Formula; Symmetry; System; Method; Remark; Calculated bandgap energy [eV]; measured
Ti2NbMoS8; Pmm2; +2% uniaxial strain along [100]; DFT (r2SCAN); -; 0.00; -
ferroelectric orthorhombic hafnium dioxide; -; -; HISS+SOC; -; 6.93; HfO2 (phase not stated): band gap 6.0 eV (gate oxide)
Ag3BiO4; Aem2; -; HISS+SOC; doubtful; 0.64; -
carborundum; #156; -; GW (G0W0@r2SCAN); -; 2.72; SiC (4H polytype, P63mc): band gap 3.26 eV
MnFeNi4Ga2; #123; uniaxial strain ∥ [001]: +2%; hybrid DFT (HSE06); doubtful: it relaxed to a cell whose proportions differ from the given one's by over 8%; 0.00; -
CsRbNaYCl6; F-43m; -; hybrid DFT (HSE06); -; 6.57; -
Ta3NbAl12; #229; -; PBEsol+DMFT; -; 0.00; -
Hf2W2N3; #44; -; DFT (r2SCAN); -; 0.00; -